DFT results

Na4Li2VO5 (No. 63)
functional: PBE+U
lattice constant a: 10.34 Å
lattice constant b: 5.735 Å
lattice constant c: 9.973 Å

hexagonal close-packed La
functional: PBEsol
remark: without LO-TO splitting
highest zone-center phonon frequency: 84 cm⁻¹

Sr2ZrNbO6 (P4/mmm)
functional: SevenNet-0 (machine-learned potential)
bulk modulus: 157 GPa

NaMgSb (P4/nmm)
functional: LDA
elastic constant C33: 58.85 GPa
elastic constant C44: 13.16 GPa
Poisson's ratio (Hill average): 0.270
longitudinal speed of sound in a polycrystal: 3.882 km/s
transverse speed of sound in a polycrystal: 2.180 km/s
elastic Debye temperature: 243.9 K

Pt2CoNi2Al5 (No. 12), +0.8% [010] uniaxial strain
functional: PBEsol
density of states within about 0.2 eV of the Fermi level: 0.422 states/eV per atom
energy relative to the unstrained cell: 0.382 meV/atom
uniaxial stress, positive in tension: 1.322 GPa

TiH2 (No. 139), same cell size and shape as ZrH2
functional: LDA
density of states within about 0.2 eV of the Fermi level: 0.416 states/eV per atom
mean Fermi velocity: 2.389 10⁵ m/s

MgZrTiO5 (Amm2), +3% shear strain between [100] and [010]
functional: SCAN
energy relative to the unstrained cell: 2.896 meV/atom
shear stress: 2.521 GPa

Co4HfNbSi4 (No. 65), biaxially strained by +1.6% in the (010) plane
functional: LDA
volume: 13 Å³ per atom

Cu4OCl2 (No. 139), at 9 GPa
functional: GFN1-xTB (tight binding)
remark: doubtful: it relaxed to a cell whose proportions differ from the given one's by over 8%
calculated smallest direct gap: 1.587 eV

Pt2SnTe6 (No. 164), -3% [1-100] uniaxial strain
functional: PBE+D3(BJ)
lattice constant a: 4.011 Å
lattice constant c: 16.33 Å
density: 9.111 g/cm³
mean distance to the nearest neighbour: 2.782 Å
shortest distance from Sn to its first shell of neighbours: 2.986 Å
longest distance from Sn to its first shell of neighbours: 2.995 Å

cubic Mg2Sn, at 4 GPa
functional: revTPSS
volume: 24 Å³ per atom
observed: Mg2Sn (Fm-3m) at ambient pressure: volume = 25.80 Å³/atom (diffraction)

Sr2RuSnO6 (No. 123)
functional: MACE-MPA-0 (machine-learned potential)
shear modulus (Hill average): 72.84 GPa
Young's modulus (Hill average): 188.5 GPa
elastic constant C11: 257.5 GPa
elastic constant C12: 103.3 GPa
elastic constant C13: 97.55 GPa
elastic constant C33: 260.2 GPa

Ti2SiGe3 (No. 8)
functional: revPBE
density of states within about 0.2 eV of the Fermi level: 0.553 states/eV per atom

half-Heusler TaFeSb (F-43m)
functional: PBE0
calculated smallest direct gap: 3.198 eV

Ni4GeSi (No. 12), at 6 GPa
functional: r2SCAN
density of states within about 0.2 eV of the Fermi level: 0.342 states/eV per atom

Cd2Mg2S3Te (No. 156)
functional: optB88-vdW
mean electron effective mass: 0.15 electron masses

wurtzite CdS
functional: SevenNet-l3i5 (machine-learned potential)
shear modulus (Hill average): 15.06 GPa
Young's modulus (Hill average): 41.28 GPa
elastic constant C11: 74.11 GPa
elastic constant C12: 45.60 GPa
elastic constant C13: 38.80 GPa
elastic constant C33: 83.90 GPa
observed: shear modulus = 15 GPa (hexagonal, polycrystal, 293 K), Young's modulus = 42 GPa, C11 = 90.7 GPa, C12 = 50.4 GPa (wurtzite), C13 = 51 GPa, C33 = 93.8 GPa (hexagonal, class 6mm)

GeSiCSn (No. 8), at 5 GPa
functional: AM05
volume: 17 Å³ per atom

Mg3Cd3Zn2O8 (No. 25), biaxially strained by -1.5% in the (001) plane
functional: r2SCAN
lattice constant a: 3.057 Å
lattice constant b: 8.747 Å
lattice constant c: 6.425 Å
density: 6.465 g/cm³
mean distance to the nearest neighbour: 2.110 Å
shortest distance from Mg to its first shell of neighbours: 2.067 Å

zinc-blende GaP (No. 216)
functional: PW91
volume: 21 Å³ per atom
observed: volume = 20.24 Å³/atom (diffraction)

CoPtCu2 (P2/m)
functional: PBE
density: 12.31 g/cm³
mean distance to the nearest neighbour: 2.605 Å
lattice constant a: 4.477 Å
lattice constant b: 2.666 Å
lattice constant c: 4.548 Å
β of the conventional cell: 108.7 °

anatase TiO2 (No. 141), biaxially strained by +3% in the (001) plane
functional: PBE
lowest optical phonon at the zone centre (negative if imaginary): -54.96 cm⁻¹

Mo2SSe3 (P-6m2), +0.75% biaxial strain in the (0001) plane
functional: PBE+D3(BJ)
lattice constant a: 3.269 Å
lattice constant c: 25.06 Å
density: 6.599 g/cm³
mean distance to the nearest neighbour: 2.492 Å
shortest distance from Se to its first shell of neighbours: 2.526 Å
longest distance from Se to its first shell of neighbours: 2.534 Å

BaMnPd2 (P4/mmm)
functional: r2SCAN
density of states within about 0.2 eV of the Fermi level: 0.384 states/eV per atom
mean Fermi velocity: 4.972 10⁵ m/s
spin polarisation near the Fermi level: 19.42 %
largest spin moment on one atom: 4.314 μB